First-principles data

ScB2N3 in C2/m, (100) surface, 10.9 Å film by LDA → electron affinity 4.63 eV
(0001)-oriented alpha-Ga2O3 surface, 9.0 Å thick film by PBE0@PBE → electron affinity 3.25 eV; vs lab value: Ga2O3 (C2/m): electron affinity = 4 eV (approximate)
GaAlAs2 in Cm, (010) surface, 10.0 Å film by PBE → electron affinity 3.88 eV
rhombohedral As, sheet, 1 monolayer by HSE06 → electron affinity 3.49 eV
HfZrS4 in C2/m, sheet, 3 layers by r²SCAN+rVV10 → electron affinity 5.29 eV
(11-20)-oriented rhombohedral ordered Ga0.8Al0.2Sb surface in R3m, 6.6 Å thick film by PBE → electron affinity 4.53 eV
ordered W0.5Mo0.5Te2, sheet by PBEsol → electron affinity 3.67 eV
(010)-oriented monoclinic Cu3In2ScO6 surface in C2/m, 14.8 Å thick film by r²SCAN+D3(BJ)-ATM → electron affinity 3.44 eV
ZnTe, (10-10) film, thickness ~7 Å, S replacing the outermost Te atoms by PBEsol → electron affinity 4.09 eV
ZrO2 in Pca21, (100) surface, 7.8 Å film by LDA → electron affinity 4.15 eV; vs lab value: ZrO2 (phase not stated): electron affinity = 2.5 eV
(001)-oriented gamma-SnF2 surface, 12.4 Å thick film by LDA → electron affinity 2.52 eV
1T-SnSe2 in P-3m1, sheet, 5 layers by LDA → electron affinity 5.63 eV; vs lab value: SnSe2 (P-3m1): electron affinity = 5.18 eV (n-type)
GeTe, (11-20) film, thickness ~13 Å, Sn replacing the outermost Ge atoms by PBE → electron affinity 3.89 eV
trigonal SnO2 in P-3m1, sheet, 3L by HSE06@PBE → electron affinity 5.97 eV; vs lab value: SnO2 (P42/mnm): electron affinity = 4.8 eV
4H-SiC in P63mc, (10-10) surface, 10.7 Å film, hydrogen-capped by PBE0@PBE → electron affinity 1.75 eV
(110)-oriented InP surface, 10.4 Å thick film by HSE06@PBE → electron affinity 3.94 eV; vs lab value: electron affinity = 4.4 eV ((110) face, derived from the photoelectric threshold)
ordered Mg0.5Zn0.5Se, (11-20) film, slab thickness ca. 8 Å, Miller indices {110} in the underlying cubic lattice, Te substitution at the outermost Se positions by PBEsol → electron affinity 3.64 eV
SiO2, (001) film, thickness ≈ 7 Å by HSE06@PBE → electron affinity 4.03 eV
Sb2SeTe2 in R3m, sheet, 2 layers by HSE06@PBE (remark: doubtful) → electron affinity 4.72 eV
monoclinic In3Se2S in Cm, sheet, 2L by HSE06@PBE → electron affinity 4.34 eV
(010)-oriented orthorhombic ordered Ga0.5Al0.5P surface in Pmc21, 13.3 Å thick film by PW91 → electron affinity 3.84 eV
(010)-oriented orthorhombic ordered AlP0.2As0.6Sb0.2 surface in Imm2, 8.2 Å thick film by PBE+D3(BJ) → electron affinity 4.11 eV
(110)-oriented cubic BN surface in F-43m, 5.1 Å thick film by PBEsol → electron affinity 4.03 eV; vs lab value: BN (cubic, F-43m): electron affinity = -0.3 eV
WPBr, sheet by HSE06 (remark: doubtful) → electron affinity 2.62 eV
paraguanajuatite (Bi2Se3), sheet, 2L by r²SCAN+D3(BJ) → electron affinity 5.03 eV
(010)-oriented monoclinic ZnLi2GeO4 surface in C2/m, 5.8 Å thick film by PBE+D3 → electron affinity 3.41 eV
(11-20)-oriented rhombohedral ordered SnS0.5Se0.5 surface in R-3m, 8.3 Å thick film by PBEsol → electron affinity 3.83 eV
(110)-oriented tetragonal ordered In0.5Al0.5N surface in I-42d, 10.0 Å thick film by HSE06 → electron affinity 3.90 eV
(11-20)-oriented rhombohedral ordered Sn0.5Ge0.5S0.5Te0.5 surface in R3m, 8.2 Å thick film by HSE06@PBE → electron affinity 3.77 eV
(11-20)-oriented trigonal Mg3STe2 surface in P-3m1, 8.0 Å thick film by WC → electron affinity 3.88 eV
Cu3In2AlO6 in C2/m, (100) surface, 7.1 Å film by PBE → electron affinity 5.43 eV
CdCl2-type CdBr2, sheet, 3L by HSE06 → electron affinity 3.85 eV